SCAN predicts that the (001) face of MgC2 in I4/mmm, No. 139 (16.9 Å thick layer) has an ionization potential of 7.03 eV.
PW91 gives the (11-20) surface of Pb4SnSe4Te in R3m (4.3 Å film) an ionization potential of 4.65 eV.
PBEsol predicts that the (110) face of chalcopyrite AlGaP2 (5.8 Å thick layer) has an ionization potential of 5.58 eV.
PBEsol predicts that a sheet of WMoTeSe3 (remark: doubtful) has an ionization potential of 4.91 eV.
PBE gives the (001) face of monoclinic WZnO4 (7.5 Å thick layer) an ionization potential of 7.56 eV.
PBE predicts that the (11-20) face of AlGaN2 in P3m1, No. 156 (4.8 Å thick layer) has an ionization potential of 5.44 eV.
As measured, Ge2SSe (alloy, Pnma) has an ionisation energy of 5.6 eV (XPS). HSE06@PBE gives a sheet of Ge2SSe in Pmc2_1, No. 26 (1L) an ionization potential of 4.90 eV.
PBEsol predicts that the (11-20) face of Al2AsSb in R3m, No. 160 (4.2 Å thick layer) has an ionization potential of 5.43 eV.
r²SCAN gives a sheet of Hf6Se10TeS an ionization potential of 5.80 eV.
r²SCAN predicts that the (10-10) surface of Li2HfF6 in P-31m (17.2 Å film) has an ionization potential of 9.29 eV.
PBE0@PBE predicts that the (010) face of SnGeO4 in P2_1/c, No. 14 (7.5 Å thick layer) has an ionization potential of 9.21 eV.
As measured, SnO2 (rutile, P42/mnm) has an ionisation energy of 8.5 eV. optB86b-vdW gives the (001) face of rutile SnO2 (4.9 Å thick layer) an ionization potential of 6.40 eV.
PBEsol predicts that the (110) surface of zinc-blende BP in F-43m (14.4 Å film) has an ionization potential of 5.50 eV.
Experimentally, SiO2 (amorphous) has an ionisation energy of 9.4 eV. WC predicts that the (001) face of moganite (SiO2) in C2/c, No. 15 (13.7 Å thick layer) has an ionization potential of 6.76 eV.
PBE predicts that the (100) face of TiZrO4 in Pmn2_1, No. 31 (3.9 Å thick layer) has an ionization potential of 7.55 eV.
In experiments on MoTe2 (P63/mmc), the ionisation energy is 4.9 eV ((0001) face, photoemission). rVV10 gives a sheet of 2H-MoTe2 in P63/mmc (3 layers) an ionization potential of 4.90 eV.